antiperovskite Sc3InB (Pm-3m); PBEsol; shear modulus: 57 GPa; Young's modulus: 140 GPa
(201) Ge3Te2Se surface (Pnma, no. 62); r2SCAN+rVV10 (remark: perhaps lowered by a distortion); surface energy: 0.3 J/m²
Pt2Sn2TeS (P21); HSE06; calculated band gap: 0.4 eV
KBaInMoO6 (F-43m); r2SCAN; volume: 14 Å³ per atom
GaAs5 (Pbam); r2SCAN+rVV10; density: 5.16 g/cm³; energy above competing phases: 93 meV/atom; cohesive energy: 3.11 eV/atom
MgMnGe2O6 (R3, no. 146); r2SCAN+U; shear modulus: 88 GPa; Young's modulus: 229 GPa
Rb2W3O9(TeO3) (P31c); r2SCAN; shear modulus: 27 GPa; Young's modulus: 70 GPa
BaCuAuO4 (C2/m, no. 12); HSE06+D3; net moment: 0.0 μB per atom
Ge2Te3 (P-31m, no. 162), spin-orbit: if heavy; Eliashberg theory (on r2SCAN's linear response, with PBEsol's spin-orbit correction); superconducting temperature by isotropic Eliashberg theory in r2SCAN, with any correction for spin-orbit coupling: 1.5 K; superconducting temperature by anisotropic Eliashberg theory in r2SCAN, with any correction for spin-orbit coupling: 1.7 K; electron-phonon coupling λ: 0.61; logarithmic mean energy of the phonons that couple: 8.5 meV; Sommerfeld coefficient γ in r2SCAN, with any correction for spin-orbit coupling: 9.86 mJ/(mol K²); London penetration depth without defects in r2SCAN, with any correction for spin-orbit coupling: 107 nm
BiScTeO6 (P-31c, no. 163); r2SCAN; lattice thermal conductivity along a at 300 K by the Boltzmann equation in r2SCAN: 3.60 W/(m K); lattice thermal conductivity along b at 300 K by the Boltzmann equation in r2SCAN: 3.60 W/(m K); lattice thermal conductivity along c at 300 K by the Boltzmann equation in r2SCAN: 3.29 W/(m K); free path beyond which half of the heat is carried at 300 K by the Boltzmann equation in r2SCAN: 13.9 nm; mean lattice thermal conductivity with one isotope of each element at 300 K by the Boltzmann equation in r2SCAN: 3.51 W/(m K); share of the heat-carrying phonons' scattering that is by four-phonon collisions at 300 K by the Boltzmann equation in r2SCAN: 10.0 %
ScNi2Ge (Fm-3m); r2SCAN; volume: 13 Å³ per atom
SnSbSe3 (P2_1/m, no. 11); r2SCAN+rVV10; energy of formation: -0.3 eV per atom
PtGa2GeS4 (P1, no. 1); r2SCAN; energy of formation: -0.7 eV per atom
Pb4SnSe5 (I4/m); r2SCAN+rVV10; volume: 29 Å³ per atom
(111) K2BiIrO6 surface (Fm-3m, no. 225); r2SCAN; work function: 4.2 eV
CaDy14ZrSe6S18 (C2, no. 5); HSE06 (remark: 4f levels left out); calculated least direct gap: 1.38 eV
Ni3Ga2Ge (P-6m2, no. 187); PBEsol; volume: 14 Å³ per atom
Ag3Hg (Pm-3m, no. 221); r2SCAN, from the Fermi surface; mean plasma frequency: 8.19 eV
Cr8AlSi3B8 (Immm, no. 71); PBEsol; shear modulus: 171 GPa; Young's modulus: 425 GPa
YB (P6_3/mmc, no. 194); LDA; energy of formation: -0.5 eV per atom
SrLaTiTaO4N2 (P1, no. 1); r2SCAN; net moment: 0.0 μB per atom
Rb3NaCaW3O12 (Ia-3), temperature: 300; Boltzmann equation in PET-MAD, on a structure that the potential relaxed and DFT didn't; mean lattice thermal conductivity at 300 K by the Boltzmann equation in a learned potential: 0.89 W/(m K); lattice thermal conductivity in its best direction at 300 K by the Boltzmann equation in a learned potential: 0.89 W/(m K); lattice thermal conductivity in its worst direction at 300 K by the Boltzmann equation in a learned potential: 0.89 W/(m K); ratio of the best direction's lattice thermal conductivity to the worst's at 300 K by the Boltzmann equation in a learned potential: 1.00; mean lattice thermal conductivity with one isotope of each element at 300 K by the Boltzmann equation in a learned potential: 0.89 W/(m K); mean width of the phonons, as a share of their frequency, at 300 K by the Boltzmann equation in a learned potential: 4.60 %
TiTaVO6 (I4_1md, no. 109); r2SCAN+U; density: 6.37 g/cm³; energy above competing phases: 5 meV/atom
BaLu2PtO5 (P4/mbm, no. 127), temperature: 300; Boltzmann equation in PET-MAD, on a structure that the potential relaxed and DFT didn't; mean lattice thermal conductivity at 300 K by the Boltzmann equation in a learned potential: 2.53 W/(m K); lattice thermal conductivity in its best direction at 300 K by the Boltzmann equation in a learned potential: 3.26 W/(m K); lattice thermal conductivity in its worst direction at 300 K by the Boltzmann equation in a learned potential: 2.17 W/(m K); ratio of the best direction's lattice thermal conductivity to the worst's at 300 K by the Boltzmann equation in a learned potential: 1.50; mean lattice thermal conductivity with one isotope of each element at 300 K by the Boltzmann equation in a learned potential: 2.53 W/(m K); mean width of the phonons, as a share of their frequency, at 300 K by the Boltzmann equation in a learned potential: 4.50 %
ZnSbAs (P41212), temperature: 600, bands: hse06, carriers: electrons, doping: 19; r2SCAN's bands fitted to HSE06's (with spin-orbit coupling); band gap of the bands used, in HSE06 with spin-orbit coupling: 1.35 eV
KAgTa2Si4O14 (P21), (001) surface; r2SCAN; surface energy: 1.2 J/m²
Sn5Sb2 (R-3m, no. 166); r2SCAN; root-mean-square Fermi velocity: 12.94 10⁵ m/s; plasma frequency along a: 9.77 eV; plasma frequency along b: 9.77 eV; plasma frequency along c: 6.28 eV
Au6Sn7Si3P12 (R3, no. 146), temperature: 600, bands: hse06, carriers: holes, doping: 19; strained cells' stresses (r2SCAN+rVV10); longitudinal modulus, as AMSET was given it: 122 GPa
ordered Cs0.875Li0.125Pb (C2/c, no. 15); r2SCAN+rVV10; energy of formation: -0.4 eV per atom
(001) BaCo2Ge2 surface (I4/mmm, no. 139); r2SCAN; work function: 1.3 eV
TiNiSb (F-43m); r2SCAN+rVV10; volume: 17 Å³ per atom [expt.: volume 16.87 Å³/atom (diffraction)]
RbKPdP2 (Cmcm, no. 63); TASK; calculated excess of the least direct gap over the band gap in TASK: 0.10 eV